{"compound": "CuScSn2O6", "space_group": "R3", "method": "rigid-ion Morse (force field)", "K0 [GPa]": 144}
{"compound": "ordered Sc0.25Ga0.75N", "space_group": "Pm-3m, no. 221", "method": "DFT-PBE", "cell volume per atom [Å^3/atom]": 10.3}
{"compound": "InN", "space_group": "F-43m", "method": "DFT-PBE", "Voigt–Reuss–Hill shear modulus [GPa]": 51.50, "E_VRH [GPa]": 135.3, "elastic modulus C11 [GPa]": 158.2, "elastic modulus C12 [GPa]": 102.3, "elastic modulus C44 [GPa]": 77.53}
{"compound": "tetragonal TaRu", "method": "DFT-PBEsol", "cell volume per atom [Å^3/atom]": 15.5, "experiment": "volume = 15.79 Å³/atom (diffraction)"}
{"compound": "LaYS3", "space_group": "P3m1, no. 156", "method": "DFT-PBE", "formation enthalpy [eV/atom]": -2.08}
{"compound": "ordered AlSe0.5S0.5", "space_group": "P-6m2, no. 187", "method": "PBE+D4", "frequency of the lowest Γ-point optical mode (negative values denote imaginary frequencies) [cm⁻¹]": 26.05}
{"compound": "CuGaSTe", "space_group": "R3m, no. 160", "system": "+1% uniaxial deformation along [0001]", "method": "DFT-PBEsol", "cell volume per atom [Å^3/atom]": 22.4}
{"compound": "CuSn3O4", "space_group": "P4mm, no. 99", "system": "under biaxial strain of -0.8% in the (001) plane", "method": "r2SCAN+rVV10", "DOS within ~0.2 eV of EF [states/eV per atom]": 0.193}
{"compound": "Pt2PdNiGe4", "space_group": "Pm, no. 6", "method": "DFT-PBE", "DOS within ~0.2 eV of EF [states/eV per atom]": 0.310}
{"compound": "CuInAsCl", "space_group": "I212121, no. 24", "system": "under biaxial strain of +2.4% in the (001) plane", "method": "DFT-PBEsol", "remark": "doubtful: the gap is so narrow that the bands may be crossed or inverted", "calculated Eg (direct) [eV]": 0.095}
{"compound": "ordered Ga0.5In0.5P0.5Sb0.5", "space_group": "Pmm2, no. 25", "system": "biaxially strained by +2% in the (001) plane, cell otherwise fixed", "method": "r2SCAN0", "remark": "doubtful: the run may have ended in a false, metastable or unconverged electronic or spin state", "calculated Eg (direct) [eV]": 0.259}
{"compound": "ZrTi3N4", "space_group": "R-3m", "system": "+0.8% biaxial strain in the (0001) plane", "method": "DFT-PBEsol", "calculated electronic band gap [eV]": 0.00}
{"compound": "NaGaO2", "space_group": "R-3m, no. 166", "method": "PBE+U", "cell volume per atom [Å^3/atom]": 10.8, "experiment": "NaGaO2 (Pna21): volume = 13.12 Å³/atom (diffraction)"}
{"compound": "YGaAl2N4", "space_group": "P3m1, no. 156", "system": "in the unit cell of ScGaAl2N4", "method": "PW91", "direction-averaged hole mass mh (harmonic mean) [m_e]": 0.803}
{"compound": "ZrSi5C2Ge4", "space_group": "Pm, no. 6", "method": "optB88-vdW", "formation enthalpy [eV/atom]": 0.15}
{"compound": "Pb3Cd2Se5", "space_group": "C2/m", "system": "+2% biaxial strain in the (001) plane", "method": "MACE-MPA-0 (machine-learned potential)", "energy difference ΔE with respect to the unstrained lattice [meV atom⁻¹]": 5.676, "direction-averaged in-plane stress σip (positive for tension) [GPa]": 1.609}
{"compound": "ordered K0.5Na0.5AlTe2", "space_group": "I422, no. 97", "system": "-1.5% uniaxial deformation along [001]", "method": "DFT-PBEsol", "calculated electronic band gap [eV]": 1.45}
{"compound": "Pb2ZnO3", "space_group": "P4mm, no. 99", "method": "DFT (LDA)", "cell volume per atom [Å^3/atom]": 16.2}
{"compound": "SrGeS2", "space_group": "Pmc21, no. 26", "method": "DFT-PBE", "direction-averaged hole mass mh (harmonic mean) [m_e]": 0.463}
{"compound": "SnSSe", "system": "nanosheet", "method": "DFT-r2SCAN", "remark": "doubtful", "E_vac − E_VBM [eV]": 6.69}
{"compound": "TiSiO4", "space_group": "F-43m, no. 216", "method": "DFT-PBE", "K0 [GPa]": 111}
{"compound": "CsKAgBiBr6", "space_group": "F-43m, no. 216", "system": "under biaxial strain of +0.75% in the (110) plane", "method": "HSE06@PBE", "calculated electronic band gap [eV]": 2.02}
{"compound": "B2 LiAu", "method": "AM05", "cell volume per atom [Å^3/atom]": 14.6}
{"compound": "ordered PtGe0.25Si0.75", "space_group": "R3m, no. 160", "method": "vdW-DF-cx", "DOS within ~0.2 eV of EF [states/eV per atom]": 0.220}
{"compound": "TiAl3", "space_group": "Cmmm, no. 65", "method": "EAM (force field)", "remark": "without LO-TO splitting", "highest phonon wavenumber at q = 0 (without LO–TO splitting) [cm⁻¹]": 299}
{"compound": "MgTiS3", "space_group": "P1", "system": "+0.75% shear strain between [100] and [010]", "method": "DFT-HSE06", "remark": "doubtful: the differences between the cells may be largely numerical noise or rounding", "calculated Eg (direct) [eV]": 0.950}
{"compound": "InS", "space_group": "Pm-3m, no. 221", "method": "rSCAN", "remark": "doubtful: it includes the strain energy of another functional's geometry", "energy relative to the I4/mcm phase [meV atom⁻¹]": 340.3}
{"compound": "ordered Sn0.25Si0.75", "space_group": "P3m1, no. 156", "method": "HSEsol", "calculated Eg (direct) [eV]": 0.690}
{"compound": "PtCu", "space_group": "Cmmm, no. 65", "method": "PW91", "average band velocity magnitude at EF [10⁵ m/s]": 7.452}
{"compound": "LiNbO3-type MgSiO3", "system": "under biaxial strain of +1.2% in the (0001) plane", "method": "MACE-MPA-0 (machine-learned potential)", "cell volume per atom [Å^3/atom]": 8.8, "experiment": "unstrained MgSiO3 (Pbca): volume = 10.40 Å³/atom (diffraction)"}
{"compound": "ilmenite NaSbO3", "space_group": "R-3, no. 148", "system": "under biaxial strain of -1% in the (0001) plane", "method": "PET-OMat-S (machine-learned potential)", "energy difference ΔE with respect to the unstrained lattice [meV atom⁻¹]": 2.280, "direction-averaged in-plane stress σip (positive for tension) [GPa]": -2.730}
{"compound": "ordered GaP0.5As0.5", "space_group": "Ima2, no. 46", "method": "r2SCAN+D3(BJ)", "remark": "doubtful: it includes the strain energy of another functional's geometry", "energy relative to the P-4m2 ordering [meV atom⁻¹]": 0.743}